D022-TiGa₃ (I4/mmm); LDA; density of states within about 0.2 eV of the Fermi level: 0.367 states/eV per atom; mean Fermi velocity: 5.419 10⁵ m/s
(001) orthorhombic ordered Si₀.₅Ge₀.₅ surface (Pmma), slab thickness 5.6 Å, H-passivated; HSE06@PBE; calculated band gap: 2.58 eV [experimental value: Si0.5Ge0.5 (alloy, amorphous): optical gap = 1.45 eV (film, hydrogenated a-Si,Ge:H, about 50 at.% Ge, glow discharge, Tauc plot)]
orthorhombic FePtNi₂ (Pmmm); PBEsol; net magnetic moment: 1.07 μB per atom
HfTa₂Ge₂Si₄, slab cut parallel to the (001) plane, roughly 13 angstroms thick, using the ordered phase's crystallographic axes, outermost silicon atoms replaced by gallium; PBEsol; calculated band gap: 0.00 eV
(001) rocksalt quicklime surface (Fm3̄m), 14.3-Å-thick slab; PBE+D3(BJ); ionization potential: 3.64 eV
monoclinic Ti₃GeO₈ (Pm); PBEsol; calculated widest gap near the Fermi level: 2.832 eV; calculated gap between filled and empty levels: 2.832 eV
(100) orthorhombic ruthenium diboride surface, 11.4-Å-thick slab; r²SCAN; work function: 5.04 eV
rhombohedral LaI₃ (lanthanum triiodide) (R3̄), atomically thin sheet, 1L; HSE06@PBE; ionization potential: 7.40 eV
quartz (silicon dioxide) (P3₂21), (0001) facet, 7.3-Å-thick slab; PBEsol; ionization potential: 8.49 eV [experimental value: SiO2 (amorphous): ionisation energy = 9.4 eV]
W2HfMoSe8 (P1); r²SCAN (remark: doubtful: it includes the strain energy of another functional's geometry); formation energy: -0.74 eV per atom
orthorhombic germanium monoselenide; rev-vdW-DF2; volume: 23.4 Å³ per atom [experimental value: volume = 22.91 Å³/atom (diffraction)]
Cs2PdC2 (P-3m1), Ga substituting for C, 1 in 12; PBEsol (remark: doubtful: it includes the strain energy of another functional's geometry); substitution energy: 2.52 eV
corundum-type indium(III) oxide; HSE06@PBE; calculated band gap: 2.46 eV [experimental value: band gap = 3.0 eV (corundum type, approximate)]
trigonal CuSb₂AlTe₅ (P3m1), neutral vacancy on the Sb sublattice (V_{Sb}) (site 1 of 2), 36 atoms/cell; PBE+D3(BJ) (remark: doubtful: the average over energy may be far from the value at the Fermi level itself, and can even change the other way); density of states within about 0.4 eV of the Fermi level: 0.382 states/eV per atom
orthorhombic ZrNb₂CN₂ (Immm); MACE-MPA-0 (machine-learned potential); formation energy: -1.06 eV per atom
tetragonal Sc₂AsPO₈ (I4̄m2); HSE06; calculated band gap: 6.17 eV
Hf3S4Se2 (C2/m), sheet, 2 layers; PET-OMAD-S+D3(BJ) (machine-learned potential); cleavage energy: 0.70 J/m²
cubic ordered AlAs₀.₂₅Sb₀.₇₅ (P4̄3m); PBEsol; highest zone-centre vibration of the computed cell: 348.8 cm⁻¹; Poisson's ratio (Hill average): 0.271; Vickers hardness (empirical estimate): 4.697 GPa; longitudinal speed of sound in a polycrystal: 4.891 km/s; transverse speed of sound in a polycrystal: 2.742 km/s; elastic Debye temperature: 301.0 K
(112̄0) hexagonal LaCu₂ surface (P6/mmm), 6.4-Å-thick slab; PBE; work function: 2.88 eV
orthorhombic Hf₂ZrCN₂ (Imm2), neutral vacancy on the Hf sublattice (V_{Hf}) (site 2 of 2), biaxially strained by -1% in the (001) plane (ordered-cell indices), supercell of 30 atoms, chemical potentials of the pure elements; PET-MAD-S 1.6 (machine-learned potential); formation energy: 3.75 eV
monoclinic Pb₃ZrTi₂O₉ (Pm); PBEsol; calculated widest gap near the Fermi level: 2.005 eV; calculated gap between filled and empty levels: 2.005 eV
wurtzite aluminum nitride (P6₃mc), neutral vacancy on the Al sublattice (V_{Al}), 36 atoms/cell; HSE06@PBE; calculated widest gap near the Fermi level: 3.173 eV; calculated gap between filled and empty levels: 0.806 eV; net spin moment of the cell: 3 μB; largest spin moment on one atom: 0.226 μB [experimental value: undoped AlN (P63mc): band gap = 6.3 eV (direct)]
(101̄0) hexagonal ScHfSi surface (P6₃/mmc), 8.1-Å-thick slab; PBE (remark: doubtful: it includes the strain energy of another functional's geometry); surface energy: 1.53 J/m²
(010) orthorhombic In₂GaAsSb₂ surface (Imm2), 5.7-Å-thick slab; r²SCAN; surface energy: 0.30 J/m²
Sn2PbGe3Se6, sheet; PBE; energy of mixing from SnGeSe2 and PbGeSe2 as such sheets: -0.389 meV/atom
BiSbTe3 (C2/m), sheet, 2 layers; vdW-DF-C09; cleavage energy: 0.46 J/m²
Sn₃SSe₅, atomically thin sheet; r²SCAN (remark: doubtful); mean electron effective mass: 0.33 electron masses
stannite Cu₂HgSnSe₄ (I4̄2m), neutral Se self-interstitial (Seᵢ), 32-atom host supercell, chemical potentials taken from the elemental phases; LAK (remark: doubtful: it includes the strain energy of another functional's geometry); formation energy: 2.65 eV
monoclinic Hf₂ZrTiSi₈ (Pm), neutral Ti-on-Hf antisite (Ti_{Hf}) (site 2 of 2), 24-atom host supercell, chemical potentials taken from the elemental phases; PET-OMat-S (machine-learned potential); formation energy: 0.08 eV
hexagonal Li3Sb (P63/mmc), neutral Li-on-Sb antisite, 24-atom cell; PBEsol; mean outward shift of the defect site's first shell of neighbours: 0.086 Å; largest shift of a host atom: 0.165 Å
(101̄0) hcp copper surface, 13.1-Å-thick slab; LDA; work function: 5.02 eV [experimental value: Cu (Fm-3m): work function = 4.7 eV (approximate value, photoelectric)]
CoSe (P4/nmm), sheet, 4 layers; PBE+D3(BJ); mean distance to the nearest neighbour: 2.304 Å; height between the outermost atoms: 18.85 Å; mean spacing of the layers: 5.314 Å